At the r²SCAN level, Cu15Ni (P-6m2) shows a real dielectric function ε_1(633 nm) of -12 and an imaginary dielectric function ε_2(633 nm) of 14.

At the r²SCAN level, Zn3TeO6 (P21/c) shows a volume of 10.5 Å^3/atom. Experimentally, Zn3TeO6 (C2/c) has a volume of 11.32 Å³/atom (293 K, diffraction).

At the r²SCAN shifted to the HSE06 gap+SOC level, Na2BiInTe4 (P2/m) shows a static index of refraction (electronic only) of 3.53, an optical dielectric constant of 12.5, a n(589 nm) of 3.55, a birefringence Δn at long wavelengths of 0.479, a double refraction for 589 nm light of 0.272 and a lowest photon energy with direct absorption coefficient α_dir ≥ 1 μm⁻¹ of 1.25 eV.

According to r²SCAN+rVV10, C24H22Cl6N6O4Zn (C2) has a shortest C–H distance of 1.08 Å, a shortest C–N distance of 1.31 Å, a smallest carbon–carbon separation d_min of 1.38 Å, a shortest C–O distance of 1.41 Å, a shortest C–Cl distance of 1.73 Å and a shortest Zn–N distance of 2.02 Å.

At the r²SCAN+U level, H2Mn2O6S (C2/c) shows an n-type DOS effective mass of 0.49 m_0, a CB effective density of states at 300 K of 8.6e+18 per cm³, an energy of the next same-spin conduction band above the lowest conduction band of 1.01 eV, a m_h of 6.6 m_0, a density of states effective mass of holes of 7.7 m_0 and an effective density of states for holes at T = 300 K of 5.4e+20 per cm³.

At the r²SCAN level, Sn3W(PO4)6 (R3) shows an effective mass of electrons in the (001) plane of 18 m_0 and an electron m* (∥ c) of 22 m_0.

According to r²SCAN+U, Mn2O7Ta2 (C2/m) has a V_zz at the Mn nucleus of -3.06 ×10²¹ V/m², an EFG asymmetry parameter η at the Mn site of 0.63, a magnitude of e²qQ/h at the Mn site of 24.4 MHz, a max. NQR freq. (Mn) of 6.87 MHz, a V_zz at the Ta nucleus of -6.00 ×10²¹ V/m² and an EFG asymmetry parameter η at the Ta site of 1.

According to r²SCAN+U, calcite-type CMnO3 has a ∂E_g/∂p of -37.1 meV/GPa, a theoretical hydrostatic deformation potential of the gap (dE_g/dlnV) of 3.90 eV, a theoretical dE_g^dir/d ln V of 5.70 eV, a volume scaling exponent of the magnetic moment of 0.08 and an inverse volume compressibility of 105 GPa. As measured, it has a bulk modulus of 108 GPa (compression equation of state).

At the r²SCAN level, AgCaO12P3Ti (R3c) shows an E_form of -2.35 eV atom⁻¹.

At the r²SCAN level, BaSrSi4 (C2221) shows a real dielectric function ε_1(633 nm) of 20 and an imaginary dielectric function ε_2(633 nm) of 22.

According to r²SCAN, Cu3MnPd12 (P4/mmm) has an orbital-resolved DOS at E_F for Mn 3d (eV⁻¹ per Mn atom) of 0.15, an orbital-resolved DOS at E_F for Pd 4d (eV⁻¹ per Pd atom) of 1.04 and an orbital-resolved DOS at E_F for Cu 3d (eV⁻¹ per Cu atom) of 0.16.

According to r²SCAN, ScZr5Al6 (Immm) has a number of electrons in occupied 3d states per Sc atom of 1.9, a mean energy of the filled scandium 3d states measured from the Fermi level of -1.66 eV, a number of electrons in occupied 4d states per Zr atom of 3.2, a mean energy of the filled zirconium 4d states measured from the Fermi level of -1.74 eV, a number of electrons in occupied 3p states per Al atom of 2.3 and a mean energy of the filled aluminum 3p states measured from the Fermi level of -2.63 eV.